Crystal  Space group  observed  Method  Magnetization M [μB/atom]
tetragonal La12YIn3  P4/mmm  -  r2SCAN meta-GGA  0.03
hexagonal LaCrGe3  P6_3/mmc  saturation moment per atom 0.25 μB (hexagonal)  r2SCAN meta-GGA  0.00
monoclinic TlCuScBr6  C2  -  r2SCAN+rVV10  0.00
tetragonal Co8Ni  I4/mmm  -  r2SCAN meta-GGA  1.73